| formula | space group | case | method | calculated energy band gap [eV] | measured |
|---|---|---|---|---|---|
| La5YO9 | P3m1, No. 156 | - | DFT-HSE06 | 5.3 | - |
| tetragonal lanthanum vanadate | - | at 1.5 GPa | DFT (LDA) | 3.0 | LaVO4 (monoclinic monazite, P21/c) at ambient pressure: band gap 3.4 eV (powder, 300 K, diffuse reflectance) |